Computed values

compound & space group & case & theory & remark & result & experiment \\
\hline
CrC & Fm$\bar{3}$m & ε$_{biax}$ = -1.6% in the (110) plane & HSE & - & magnetization M 0.99 μ_B/atom & - \\
CaMg$_5$P$_4$ & P$\bar{3}$m1 & ε$_{biax}$ = +1.6% in the (0001) plane & DD-r2SCANH & - & calculated smallest valence-to-conduction band gap at the same k-point 3.022 eV & - \\
LiLaNBr & R3m & - & AM05 & - & mean atomic volume 21.7 A^3/atom & - \\
TaWV$_2$Ge$_2$ & P4mm & - & optB88-vdW & doubtful: the cell and its end members may not have kept one structure & mixing energy relative to TaVGe and WVGe in the P4/nmm structure 5.149 meV/atom & - \\
NaBTiO$_4$ & I$\bar{4}$ & - & r²SCAN & - & cell parameter a 4.920 Å; c-axis lattice parameter 7.287 Å; ρ$_{calc}$ 2.742 g/cc; avg. NN distance r$_{NN}$ 1.650 Å & - \\
Nb$_8$Ag$_3$Pd & C2/m & - & r²SCAN & - & mean atomic volume 17.4 A^3/atom & - \\
NiCu2Sn2 & P-6m2 & - & HSE12 & - & calculated band gap E$_g$ 0.00 eV & - \\
β1-Cu$_3$Al & Fm$\bar{3}$m & ε_[001] = +1%, uniaxial & r²SCAN & - & softest optical mode frequency at q = 0 (negative if unstable) 162.2 1/cm & - \\
ordered MgBr$_{0.5}$I$_{1.5}$ & Pm & ε_[010] = +1.5%, uniaxial & DD-r2SCANH & - & calculated band gap E$_g$ 5.77 eV & - \\
CoPdO$_2$ & R$\bar{3}$m & cell parameters taken from RhPdO$_2$ & GGA-PBEsol & - & electronic density of states near the Fermi level (within about 0.2 eV) 0.334 states/eV per atom; average v$_F$ 2.932 10⁵ m/s; free-carrier plasma energy averaged over all directions 2.930 eV; unscreened plasma energy in the basal plane 3.542 eV; (ρλ)_avg over directions 22.71 10⁻¹⁶ Ω m²; basal-plane resistivity scaling figure of merit (ρ$_{0λ}$) 16.42 10⁻¹⁶ Ω m² & CoPdO2 (R-3m): plasma energy = 4.13 eV (in the basal plane, at 295 K, from the optical conductivity, on a single crystal); unstrained CoPdO2 (R-3m): plasma energy = 4.09 eV (single crystal, in the basal plane, Drude fit to the optical conductivity) \\
orthorhombic GeS & - & ε_[001] = -0.8%, uniaxial & r2SCAN+rVV10 & - & softest optical mode frequency at q = 0 (negative if unstable) 44.68 1/cm & - \\
LaRu$_2$GeP & I4mm & - & r²SCAN & - & mean atomic volume 17.9 A^3/atom & - \\
FeCo2Mg4 & I4/mmm & - & r²SCAN & doubtful: it relaxed to a cell whose proportions differ from the given one's by over 8% & mean atomic volume 17.2 A^3/atom & - \\
KNa2AsS4 & I-42m & - & HSE & - & cell parameter a 7.145 Å; c-axis lattice parameter 8.283 Å; ρ$_{calc}$ 2.264 g/cc; avg. NN distance r$_{NN}$ 2.475 Å; average distance from Na to its 4 nearest neighbors 2.764 Å & - \\
YMoPb & P4/nmm & - & GGA-PBEsol & - & electronic density of states near the Fermi level (within about 0.2 eV) 1.032 states/eV per atom & - \\
LiCu$_2$BiS$_4$ & I$\bar{4}$2m & ε$_{biax}$ = +0.75% in the (001) plane & r²SCAN & without LO-TO splitting & ω$_{max}$(Γ) 397 1/cm & - \\
ramsdellite TiO$_2$ & Pnma & - & PET-OMAD-S (machine-learned potential) & - & mean atomic volume 11.3 A^3/atom & volume = 11.43 Å³/atom (diffraction) \\
cubic GeTe & - & - & r2SCAN+rVV10 & - & highest Γ-point phonon frequency of the simulation cell 86.67 1/cm & - \\
BaZnGa & P$\bar{6}$m2 & - & WC & without LO-TO splitting & ω$_{max}$(Γ) 184 1/cm & - \\
ordered SnS$_{0.25}$Se$_{0.25}$Te$_{0.5}$ & R3m & at 3 GPa & HSE & - & calculated band gap E$_g$ 0.00 eV & - \\
Cu3Y3SeS5 & P31m & - & PET-OMat-S (machine-learned potential) & - & mean atomic volume 23.7 A^3/atom & - \\
ordered CuGaSe$_{1.5}$S$_{0.5}$ & C2 & at 4 GPa & HISS & - & mean atomic volume 20.0 A^3/atom & - \\
ordered ZnS$_{0.75}$Se$_{0.125}$Te$_{0.125}$ & R3m & - & GGA-PBEsol & - & C$_{44}$ 26.94 GPa; Poisson's ratio (Voigt–Reuss–Hill average) 0.306; longitudinal acoustic velocity (polycrystalline average) 4.953 km/s; aggregate shear-wave velocity V$_S$ 2.620 km/s; Debye temperature from elastic constants 318.1 K & - \\
SrAg$_2$Se$_2$ & P$\bar{3}$m1 & - & HISS+SOC & - & compression modulus 52 GPa & - \\